Sc8ZrN6 [R-3, rhombohedral], under 1.5 GPa by hybrid DFT (HSE06) => volume 14 Å³/atom
MgCd2SnO4 [Imm2, orthorhombic] by DFT (r2SCAN) => volume 17 Å³/atom
TaNbB4 [Pmmm, orthorhombic] by r2SCAN+SOC => volume 9 Å³/atom
V3Fe2Co3 [Pm, monoclinic] by SevenNet-l3i5 (machine-learned potential) => volume 11 Å³/atom
Cd2Zn6S5Te3 [P3m1, trigonal] by DFT (PBEsol) => volume 24 Å³/atom
Ba2MnB2O6 [C2/m, monoclinic], (010)-layered antiferromagnetic order by MS1 => volume 13 Å³/atom
Ir7Al3 [C2/m, monoclinic], (010) in-plane biaxial strain of +2% by PET-OMat-S (machine-learned potential) => volume 14 Å³/atom
anticotunnite lithium oxide, under 4 GPa by DFT (PBEsol) => volume 7 Å³/atom [measured: Li2O (Fm-3m) at ambient pressure: volume 8.19 Å³/atom (diffraction)]
C6H8I4Hg2N2 [P-1, triclinic] by r2SCAN+D3(BJ) => volume 18 Å³/atom
Zr2InN MAX phase by rVV10 => volume 18 Å³/atom
copper molybdate [P2/c, monoclinic] by DFT (PBEsol) => volume 11 Å³/atom [measured: CuMoO4 (P-1): volume 11.13 Å³/atom (diffraction)]
Co5Pd4Ni [P3m1, trigonal], uniaxially strained by -2% along [1-100] by DFT (PBEsol) => volume 12 Å³/atom
CoPt2Ni3Si6 [P4mm], +0.5% uniaxial strain along [110] by DFT (PBEsol) => volume 12 Å³/atom
PbRhF6 [R-3m] by DFT (PBEsol) => volume 13 Å³/atom
Mg3HfTi2Ag6 [Cmmm] by DFT (r2SCAN) => volume 18 Å³/atom
La8P4Se2S [C2/m, monoclinic], uniaxially strained by -0.8% along [010] by DFT (r2SCAN) => volume 29 Å³/atom
Ge2BiO3 [C2/m, monoclinic] by rev-vdW-DF2 => volume 17 Å³/atom
C5H5Cl3Zr [P21/m, monoclinic], under 1.5 GPa by rVV10 => volume 13 Å³/atom
gallium monoxide [Imm2, orthorhombic] by r2SCAN-L => volume 15 Å³/atom
Zn3CdS2Se2 [R-3m, rhombohedral] by MACE-MPA-0 (machine-learned potential) => volume 19 Å³/atom
BaAu2AlGa [Pmm2, orthorhombic] by MACE-MPA-0 (machine-learned potential) => volume 23 Å³/atom
InGa3Al4N8 [P3m1, trigonal], under 3 GPa by hybrid DFT (HSE06) => volume 11 Å³/atom
NiRhF6 [P312, trigonal] by DFT (PBEsol) => volume 11 Å³/atom
PdRuF6 [P-3, trigonal] by DFT (PBEsol) => volume 13 Å³/atom
CoNi2Si6 [I4/mmm, tetragonal] by MACE-MPA-0 (machine-learned potential) => volume 13 Å³/atom
BeGeN2 [I-42d, tetragonal] by HSE03 => volume 9 Å³/atom
VZnGa [P63/mmc, hexagonal] by hybrid DFT (HSE06) (remark: doubtful) => volume 15 Å³/atom
Ni2SiSe4 [Fd-3m, cubic] by optPBE-vdW => volume 20 Å³/atom
Mg2HgS2Te [Cm, monoclinic] by WC => volume 26 Å³/atom
Ta12RhAuSb2 [Pmm2], +0.8% biaxial strain in the (001) plane by DFT (PBEsol) => volume 18 Å³/atom
SiO2 [Cc] by WC => volume 14 Å³/atom [measured: volume 14.74 Å³/atom (diffraction)]
Ba3Cu6SiGe2 [C2/m, monoclinic], C2/m configuration, 67% heteroatomic pairs by DFT (r2SCAN) => volume 22 Å³/atom